## InSnSiN<sub>3</sub> in P3m1
r2SCAN+rVV10 results
average volume per atom: 13.8 Å^3/atom

## Mn<sub>4</sub>HTe<sub>2</sub>Br<sub>3</sub> in P222<sub>1</sub>
r2SCAN+rVV10 results
average volume per atom: 25.9 Å^3/atom

## Cu<sub>2</sub>Ga in R-3m, no spin
r²SCAN results
average volume per atom: 13.2 Å^3/atom

## Cu<sub>2</sub>NbO<sub>4</sub>F in P4/nmm
r²SCAN results
average volume per atom: 11.8 Å^3/atom

## Sr<sub>3</sub>WCr<sub>2</sub>MnCu<sub>2</sub> in P-3m1
r²SCAN results
average volume per atom: 26.5 Å^3/atom

## BN in Pmc2<sub>1</sub>
r²SCAN results
average volume per atom: 7.6 Å^3/atom
lab value: BN (F-43m): volume 5.91 Å³/atom (diffraction)

## Sr<sub>3</sub>GaSb<sub>3</sub> in P2<sub>1</sub>/c, no spin
r²SCAN results
average volume per atom: 34.1 Å^3/atom
lab value: Sr3GaSb3 (P21/c): volume 33.64 Å³/atom (diffraction)

## CrVF<sub>8</sub> in C2/m
r2SCAN+U+rVV10 results
average volume per atom: 13.9 Å^3/atom